Computed values

Crystal, Symmetry, System, Theory, Remark, Result, experimental value
wurtzite ZnS, P63mc, -, G0W0 from r2SCAN (with r2SCAN's spin-orbit coupling added), -, calculated lowest direct G₀W₀ quasiparticle gap including SOC 3.75 eV; calculated G0W0+SOC direct–fundamental gap difference 0.00 eV, -
ThNiSn intermetallic, P63mc, -, r²SCAN, -, calculated minimum direct band gap 0.63 eV, -
Hf3BN2, Immm, -, r²SCAN, -, theoretical density 12.88 g/cm³; E_hull (compound itself excluded from the hull) 10 meV/atom; cohesion energy 7.38 eV per atom; DOS at E_F 0.21 per eV per atom, -
neodymium molybdenum chromium boride (Nd3MoCr2B12), C2/m, -, r²SCAN, 4f moments left out, net spin moment 0.00 μB/atom, -
mercury cadmium telluride (HgCd3Te4), P-43m, -, r2SCAN+rVV10, -, rigidity modulus 13 GPa; elastic modulus 37 GPa, -
keutschite (AgCu2AsS4), -, -, phonons at Γ and the response to a field (r2SCAN), -, DC dielectric constant specified in the AMSET settings 14.0; effective polar-optical-phonon (POP) energy 29 meV, -
Pb3GeTe3S, R3m, "temperature: 300, bands: hse06, carriers: holes, doping: 19", r2SCAN's bands fitted to HSE06's (with spin-orbit coupling), -, E_CBM − E_VBM of the bands used (HSE06+SOC) 0.30 eV, -
strontium titanium nitride (SrTiN2), P4/nmm, -, HSE, -, calculated energy band gap 1.96 eV, "band gap = 1.63 eV (polycrystal, optical absorption edge)"
Au3AsS3, R3c, "temperature: 600, carriers: electrons, doping: 19", "AMSET, without screening, in r2SCAN with spin-orbit coupling", -, "n-type carrier mobility at 600 K computed with AMSET 101 cm2/V·s; S (AMSET, n_e = 10¹⁹ cm⁻³, T = 600 K) -440 μV K⁻¹; peak n-type thermoelectric power factor S²σ at 600 K from AMSET 50.5 μW/(cm K²)", -
silver indium telluride (AgInTe2), R3m, -, r²SCAN, -, ΔE_f -0.31 eV per atom, "AgInTe2 (I-42d): formation enthalpy = -115.1 kJ/mol (powder, 298 K, solid-state EMF at 420-489 K)"
tin silicide (SnSi4), R-3m, -, r²SCAN, -, theoretical density 3.36 g/cm³; E_hull (compound itself excluded from the hull) 110 meV/atom; cohesion energy 4.28 eV per atom, -
CaSi(BO3)2, R-3, -, r²SCAN, -, K_0 154 GPa, -
Al6Sb4Te3, Imm2, -, r2SCAN+rVV10, -, mean sound velocity (Debye average) 2.47 km/s; maximum sound velocity over all directions 4.44 km/s; lowest elastic wave velocity along any direction 1.79 km/s; Z_ac (polycrystalline) 16.0 MRayl; minimum lattice thermal conductivity at room temperature (Cahill model) 0.45 W/(m K), -
Ag2BiZn2AlTe2O12(101) slab, I41/acd, -, r²SCAN, -, surface energy 1.03 J/m², -
Ca7YPd8 intermetallic, Pmm2, -, r²SCAN, -, theoretical density 5.50 g/cm³; E_hull (compound itself excluded from the hull) -12 meV/atom; cohesion energy 3.94 eV per atom; DOS at E_F 0.21 per eV per atom, -
Ca2PbGeTe4, Cm, -, r2SCAN+rVV10, -, net spin moment 0.00 μB/atom, -